With r2SCAN+D4, we obtain for CuGa(CN)4 (P-43m) an average volume per atom of 18.4 Å³/atom.
With r2SCAN meta-GGA, we obtain for AlB4Dy (#55) an electrical resistivity of a square nanowire 8 nm wide at 300 K (r2SCAN) of 18.3 μΩ cm.
With r2SCAN+rVV10, we obtain for Ge2Na5Se5 (#2) a formation energy per atom of -0.97 eV/atom.
Calculations on β-magnesium arsenide with HSE06 hybrid DFT yield a calculated min. direct gap of 1.77 eV. Measurements on Mg3As2 (cubic, Ia-3) find a band gap of 2.6 eV.
Calculations on As4Au3La3 (#220) with HSE06 hybrid DFT yield a calculated band gap of 1.16 eV.
With HSE06 hybrid DFT, we obtain for Cu3Hg2Ga3Ge4Te16 (P-4) a formation energy per atom of -0.23 eV/atom.
Calculations on InS2Sc (#166) (temperature: 600, bands: hse06, carriers: holes, doping: 19) with AMSET without the carriers' screening of phonons (r2SCAN's bands fitted to HSE06's, with spin-orbit coupling) yield an AMSET-predicted Seebeck coefficient α at n_h = 10¹⁹ cm⁻³ and T = 600 K of 271 μV/K, a peak thermoelectric power factor (PF) for holes calculated with AMSET at 600 K of 3.7 μW/(cm K²), a (S²σ)_max for hole doping along the highest-PF axis (AMSET, T = 600 K) of 7.3 μW/(cm K²), a p-type power factor anisotropy at 600 K (AMSET, best-axis peak over worst-axis value at the same doping) of 4.0 and a peak p-type ZT at 600 K with an assumed lattice thermal conductivity of 0.18.
With r2SCAN+rVV10, we obtain for SrB2O4 (R-3c) a formation energy per atom of -2.93 eV/atom.
With r2SCAN+rVV10, we obtain for F14MgSiXe4 (#79) an average volume per atom of 17.4 Å³/atom.
With r2SCAN+rVV10, we obtain for Ba2HfO6Ta (#225) a bulk elastic modulus of 188 GPa.
With r2SCAN meta-GGA, we obtain for Ag2AsGaHg2Se6 (#8) an average volume per atom of 26.2 Å³/atom.
With HSE06 hybrid DFT, we obtain for Ca3Mo3O20Sc2Ta2 (#15) a net magnetization of 0.00 Bohr magnetons per atom.
With r2SCAN meta-GGA, we obtain for the (110) surface of gamma-TeO2 (P212121) a surface formation energy of 0.41 J/m2.
Calculations on Ga3Mg7 (#186) with r2SCAN meta-GGA yield a bulk elastic modulus of 47 GPa.
Calculations on ordered Hf0.4Zr0.6B2 (#191) with r2SCAN meta-GGA yield a crystal density of 8.08 g/cm³, a decomposition energy (negative if stable) of 1 meV atom⁻¹, a cohesive energy per atom of 7.18 eV/atom and a density of states at the Fermi energy of 0.09 per eV per atom.
Calculations on the (130) surface of Ag3TeSe2 (Imm2) with GGA-PBEsol (remark: perhaps lowered by a distortion) yield a surface formation energy of 0.22 J/m2.
With r2SCAN meta-GGA, we obtain for C2NbY2 (#164) (spin-orbit: if heavy) a r2SCAN logarithmically averaged phonon energy ħω_log, with the spin-orbit coupling correction if any of 19.4 meV, a defect-free London length λ_L calculated with r2SCAN, including the spin-orbit correction if any of 59 nm, a ξ_0 (clean limit, r2SCAN + any SOC correction) of 1562 nm, a relative spread of the superconducting gap over the Fermi surface (r2SCAN, with any SOC correction) of 164 % and a λ_ep⟨(ħω)²⟩ in r²SCAN, including any correction for spin–orbit coupling of 389 meV².
With r2SCAN meta-GGA, we obtain for BaThO3 (barium thorate) (#167) a formation energy per atom of -3.62 eV/atom.
With r2SCAN meta-GGA, we obtain for CsCl-type AgLi (#221) an average volume per atom of 15.6 Å³/atom. When AgLi (Pm-3m) is measured, the volume is 15.90 Å³/atom (diffraction).
With anisotropic Eliashberg theory in r2SCAN, we obtain for Nb2MoSe (P4mm) an anisotropic Eliashberg T_c (r2SCAN, with any spin-orbit correction) of 9.7 K.
With r2SCAN, with independent particles, we obtain for theta-TaN (P-6m2) (gap: HSE06, wavelength: 365, period: 100, width: 30, height: 225) a film refractive index at 365 nm of 3.94 and a k_film(365 nm) of 1.97.
Calculations on the (001) surface of ordered Hg0.25Cd0.75Sb0.75As0.5P0.75 (#4) with r2SCAN meta-GGA yield a surface formation energy of 0.37 J/m2.
With r2SCAN meta-GGA, we obtain for SrGa2O4 (strontium gallate) (#62) an average volume per atom of 11.0 Å³/atom. Experimentally, SrGa2O4 (P21/c) has a volume of 14.42 Å³/atom (diffraction).
With time-dependent r2SCAN, we obtain for B4Os3Ru (#187) a main EELS peak energy (TDDFT) of 29.3 eV.
With r2SCAN meta-GGA, we obtain for Fe2Mo2Si5V2 (#72) a frequency shift per unit pressure of the highest Gamma-point phonon of 4.98 cm⁻¹ per GPa, a −∂ln ω/∂ln V of the highest-frequency phonon at Γ of 1.89, a Raman pressure coefficient ∂ω/∂p (highest-frequency Raman line) of 4.98 cm⁻¹ per GPa, a min. mode Gruneisen parameter at Γ (wavenumbers over 50 cm⁻¹) of 1.10, a B (hydrostatic compression) of 203 GPa and an ω_max(Γ) without LO-TO splitting of 534 cm-1.
With r2SCAN meta-GGA, we obtain for AgIn5Rh4 (#83) (spin-unpolarized) a formation energy per atom of -0.40 eV/atom.
Calculations on BiSbTe3 (P21/m) with r2SCAN+rVV10 yield a formation energy per atom of -0.20 eV/atom.
Calculations on Dy2O7Pb2 (#227) with r2SCAN meta-GGA yield a crystal density of 9.37 g/cm³ and a decomposition energy (negative if stable) of -35 meV atom⁻¹.
With r2SCAN+rVV10, we obtain for Rb4Th2(P2Se6)3 (P-1) a calculated band gap of 1.79 eV.
With r2SCAN+rVV10, we obtain for the (110) surface of AgBr2 (#129) an E_vac − E_F of 6.24 eV.
Calculations on B2CoFe5 (#59) with r2SCAN meta-GGA yield a max. atomic moment of 2.95 μ_B, a saturation magnetisation μ_0M_s of 2.07 T, a magnitude of the spin polarization at the Fermi level of 30 % and an energy of the lowest non-ferromagnetic order relative to the ferromagnetic state of 9 meV per magnetic atom.
With HSE06 hybrid DFT, we obtain for MgS8SbSc3Zn (#11) a calculated band gap of 2.13 eV.